| Formula | Space group | System | Method | Result | expt. |
|---|---|---|---|---|---|
| La2Pt2O7 | Fd-3m | - | DFT-PBEsol | lattice constant a 10.48 Å; theoretical density 8.997 g/cm^3; average nearest-neighbor distance 2.106 Å | - |
| trigonal C4 Ge4 Si5 Sn3 | P3m1 | at p = 5 GPa | DFT-r2SCAN | lattice constant a 3.594 Å; unit-cell edge length c 24.23 Å; theoretical density 5.115 g/cm^3; average nearest-neighbor distance 2.139 Å | - |
| tetragonal Ca2 F8 Pb1 Sn1 | P4mm | - | PBE+D3(BJ) | lattice constant a 4.350 Å; unit-cell edge length c 9.786 Å; theoretical density 5.004 g/cm^3; average nearest-neighbor distance 2.267 Å | - |
| TiWAs2 | Imm2 | -1% biaxial strain in the (010) plane | DFT-PBEsol | lattice constant a 3.296 Å; unit-cell edge length b 3.426 Å; unit-cell edge length c 11.28 Å; theoretical density 9.949 g/cm^3; average nearest-neighbor distance 2.529 Å; shortest center-to-vertex distance in the As coordination polyhedron 2.520 Å | - |
| Zn8S5Se3 | P3m1 | +1% uniaxial strain along [1-100] | DFT-r2SCAN | lattice constant a 3.905 Å; unit-cell edge length c 25.38 Å; theoretical density 4.591 g/cm^3; average nearest-neighbor distance 2.359 Å; shortest center-to-vertex distance in the Se coordination polyhedron 2.415 Å; maximum first-shell bond length around selenium 2.457 Å | - |
| trigonal Ba3 Mn5 O14 Sr2 | P-3m1 | - | PBE+U | lattice constant a 5.738 Å; unit-cell edge length c 12.04 Å | - |
| NbWS4 | P-6m2 | +3% biaxial strain in the (0001) plane | PBE+D3(BJ) | lattice constant a 3.324 Å; unit-cell edge length c 11.93 Å; theoretical density 5.892 g/cm^3; average nearest-neighbor distance 2.459 Å; shortest center-to-vertex distance in the W coordination polyhedron 2.445 Å; maximum first-shell bond length around tungsten 2.445 Å | - |
| monoclinic Ca2 Fe1 O4 Rb2 | C2/m | - | PBE+U | lattice constant a 11.91 Å; unit-cell edge length b 5.972 Å; unit-cell edge length c 9.599 Å; angle β between the conventional lattice vectors a and c 100.9 deg | - |
| Be3InPAs2 | P-6m2 | - | DFT-r2SCAN | lattice constant a 3.659 Å; unit-cell edge length c 10.31 Å; theoretical density 4.481 g/cm^3; average nearest-neighbor distance 2.302 Å | - |
| trigonal Li1 Nb1 O2 | P3m1 | - | PBE+D3(BJ) | lattice constant a 2.887 Å; unit-cell edge length c 21.56 Å; theoretical density 5.625 g/cm^3; average nearest-neighbor distance 2.060 Å; shortest center-to-vertex distance in the O coordination polyhedron 1.921 Å; maximum first-shell bond length around oxygen 2.153 Å | - |
| rhombohedral Fe3 Ru1 Si4 | R3 | - | DFT (LDA) | lattice constant a 6.309 Å; unit-cell edge length c 7.752 Å; theoretical density 7.103 g/cm^3; average nearest-neighbor distance 2.274 Å | - |
| La4Ni3O10 | I4/mmm | +1.5% uniaxial strain along [001] | DFT-PBEsol | lattice constant a 3.782 Å; unit-cell edge length c 27.85 Å; theoretical density 7.435 g/cm^3; average nearest-neighbor distance 2.072 Å; shortest center-to-vertex distance in the O coordination polyhedron 1.891 Å; maximum first-shell bond length around oxygen 2.125 Å | unstrained La4Ni3O10 (Fmmm): density = 7.16 g/cm³ (powder, 298 K, from literature cell parameters, X-ray density); unstrained La4Ni3O10 (I4/mmm): a = 3.843, c = 27.942 Å (single crystal, 301.15 K, single-crystal X-ray diffraction) |